{"formula": "CuCrZrSe4", "sg": "P4_122, No. 91", "xc": "r2SCAN", "ΔEf [eV per atom]": -1.03}
{"formula": "Ti5Nb3", "sg": "Pmm2, No. 25", "xc": "r2SCAN", "ΔEf [eV per atom]": 0.05}
{"formula": "Cu2MgSnTe4", "sg": "I-42m, No. 121", "xc": "r2SCAN+rVV10", "ΔEf [eV per atom]": -0.36}
{"formula": "V4AlC3 MAX phase", "sg": "P6_3/mmc, No. 194", "xc": "r2SCAN", "ΔEf [eV per atom]": -0.61}
{"formula": "SrYScTe4", "sg": "P2/m, No. 10", "xc": "r2SCAN+rVV10", "ΔEf [eV per atom]": -1.67}
{"formula": "wurtzite HgSe", "xc": "PBEsol", "ΔEf [eV per atom]": -0.20, "experimental value": "HgSe (F-43m): formation enthalpy -46 kJ/mol (298 K, thermochemical tables)"}
{"formula": "K2MnSn3O8", "sg": "R3m, No. 160", "xc": "HSE06", "ΔEf [eV per atom]": -1.72}
{"formula": "Mg2Pt", "sg": "I4/mcm, No. 140", "xc": "r2SCAN", "ΔEf [eV per atom]": -0.74, "experimental value": "formation enthalpy -196 kJ/mol, or -0.676 eV per atom (at 298 K, by solution calorimetry)"}
{"formula": "Ba2La2Co4O11", "sg": "Pmmm, No. 47", "xc": "r2SCAN+U", "ΔEf [eV per atom]": -2.30}
{"formula": "chalcopyrite AgInSe2", "sg": "I-42d", "xc": "r2SCAN", "ΔEf [eV per atom]": -0.54, "experimental value": "formation enthalpy -241.8 kJ/mol"}
{"formula": "ZrRhGa5", "sg": "P4/mmm, No. 123", "xc": "r2SCAN", "ΔEf [eV per atom]": -0.56}
{"formula": "Ag3ZrF7", "sg": "Cm", "xc": "r2SCANh", "ΔEf [eV per atom]": -2.53}
{"formula": "MnAsO4", "sg": "P2_1/c, No. 14", "xc": "r2SCAN+U", "ΔEf [eV per atom]": -1.69}
{"formula": "LiBa2GaS4", "sg": "P2_1/m, No. 11", "xc": "r2SCAN+rVV10", "ΔEf [eV per atom]": -1.85}
{"formula": "orthorhombic BaSi2", "xc": "r2SCAN+rVV10", "ΔEf [eV per atom]": -0.47, "experimental value": "formation enthalpy -140 kJ/mol (powder, Knudsen effusion vapour pressures)"}
{"formula": "Li2ZnSiTe4", "sg": "I-42m, No. 121", "xc": "r2SCAN+rVV10", "ΔEf [eV per atom]": -0.59}
{"formula": "NaPt6Ge4", "sg": "P-6m2, No. 187", "xc": "PBEsol", "ΔEf [eV per atom]": -0.48}
{"formula": "Cu2GaAlSe4", "sg": "I-4, No. 82", "xc": "r2SCAN", "ΔEf [eV per atom]": -0.66}
{"formula": "GdNiO3", "sg": "Pnma", "xc": "r2SCAN", "ΔEf [eV per atom]": -2.46}
{"formula": "alpha-Cu3V2O8", "xc": "r2SCAN+U+rVV10", "ΔEf [eV per atom]": -1.62}
{"formula": "1T-Nb2CS2", "xc": "vdW-DF3-opt2", "ΔEf [eV per atom]": -1.00}
{"formula": "Ba2InOsO6", "sg": "Fm-3m, No. 225", "xc": "r2SCAN", "ΔEf [eV per atom]": -2.23}
{"formula": "K2ZrO3", "sg": "Pnma", "xc": "r2SCAN", "ΔEf [eV per atom]": -2.70}
{"formula": "CuCdF4", "sg": "P2_1/c, No. 14", "xc": "r2SCAN+U", "ΔEf [eV per atom]": -2.16}
{"formula": "Hf2ZrSi2", "sg": "Pmc2_1, No. 26", "xc": "r2SCAN", "ΔEf [eV per atom]": -0.88}
{"formula": "Na3Ag3Bi2", "sg": "R-3m, No. 166", "xc": "r2SCAN+rVV10", "ΔEf [eV per atom]": -0.23}
{"formula": "Ti2Ge", "sg": "P-62m, No. 189", "xc": "r2SCAN", "ΔEf [eV per atom]": -0.67}
{"formula": "Na4OCl2", "sg": "I4/mmm, No. 139", "xc": "r2SCAN", "ΔEf [eV per atom]": -1.76}
{"formula": "NiWO4", "sg": "P2/c", "xc": "HSE06", "ΔEf [eV per atom]": -1.96, "experimental value": "formation enthalpy -1130 kJ/mol (298 K, Kubaschewski's thermochemical tables)"}
{"formula": "Na2O2", "sg": "P-62m, No. 189", "xc": "r2SCAN", "ΔEf [eV per atom]": -1.20, "experimental value": "formation enthalpy -510.9 kJ/mol (298 K)"}
{"formula": "YSi2", "sg": "P6/mmm, No. 191", "xc": "r2SCAN", "ΔEf [eV per atom]": -0.55}
{"formula": "LaPd5", "sg": "P6/mmm, No. 191", "xc": "r2SCAN", "ΔEf [eV per atom]": -0.59}